Calculated properties

Measurements on bulk Ag3PS4 (Pmn21) find a band gap of 2.43 eV (powder, diffuse reflectance). We ran PBE0@PBE on the Ag₃PS₄ (1 0 0) surface [Pmn2₁] (film 15.1 angstroms in thickness) and found that its computed smallest direct gap is 3.455 eV.

In the lab, Cs2O (R-3m) shows a smallest direct gap of 2.2 eV (powder, 4.2 K, optical absorption). When anti-CdCl2-type Cs₂O is calculated with HSEsol, the computed smallest direct gap is 2.492 eV.